PBE run on KRh2P2 in I4/mmm finished: magnetic moment = 0.00 μB/atom
r2SCAN run on dicobalt boride in I4/mcm, #140 finished: magnetic moment = 0.89 μB/atom [expt.: saturation moment per atom = 0.5222 μB (single crystal, easy-axis spontaneous magnetization from Arrott-Belov plots)]
r2SCAN run on Zr2InCBi in R3m, #160 finished: magnetic moment = 0.00 μB/atom
r²SCAN+rVV10 run on double perovskite calcium magnesium tungstate finished: magnetic moment = 0.00 μB/atom
r2SCAN run on Li2URh2 in I4/mmm (remark: the magnetic order is undecided) finished: magnetic moment = 0.31 μB/atom
r2SCAN run on Pb8Zn3F22 in Pc, #7 finished: magnetic moment = 0.00 μB/atom
r²SCAN+rVV10 run on Y4Ni4I in P-3m1, #164 (remark: the magnetic order is undecided) finished: magnetic moment = 0.00 μB/atom
r2SCAN run on lithium sulfate in I-42d, #122 finished: magnetic moment = 0.00 μB/atom
r2SCAN run on Na8O3(O2) in P4/mmm finished: magnetic moment = 0.00 μB/atom
PBE run on Ba3YB3N6 in R-3m, #166 finished: magnetic moment = 0.00 μB/atom
r2SCAN run on orthorhombic scandium molybdate finished: magnetic moment = 0.00 μB/atom
r2SCAN run on K2PdAs2 in Cmcm, #63 finished: magnetic moment = 0.00 μB/atom
r2SCAN run on Ca2RhSi3 in P6/mmm, #191 finished: magnetic moment = 0.00 μB/atom
r2SCAN run on Ca2MnCoSi2 in P-4m2, #115 (remark: the magnetic order is undecided) finished: magnetic moment = 0.35 μB/atom
r2SCAN run on olivine-type Ca2SiSe4 finished: magnetic moment = 0.00 μB/atom
r²SCAN+rVV10 run on Zr2AsTe2 in R-3m finished: magnetic moment = 0.00 μB/atom
r2SCAN run on NiAs-type palladium antimonide finished: magnetic moment = 0.00 μB/atom
r2SCAN run on CsGdO2 in R-3m, #166 finished: magnetic moment = 0.00 μB/atom
r2SCAN run on magnesium in P63/mmc, #194 finished: magnetic moment = 0.00 μB/atom
r2SCAN run on Co2NiGa3 in P-3m1, #164 finished: magnetic moment = 0.31 μB/atom
r2SCAN run on hexagonal palladium monotelluride finished: magnetic moment = 0.00 μB/atom
r2SCAN run on Rb2BaW2O8 in C2/c, #15 finished: magnetic moment = 0.00 μB/atom
r2SCAN run on K2Na5O2Cl3 in I4/mmm finished: magnetic moment = 0.00 μB/atom
r2SCAN run on KNa2AuO2 in Pnnm finished: magnetic moment = 0.00 μB/atom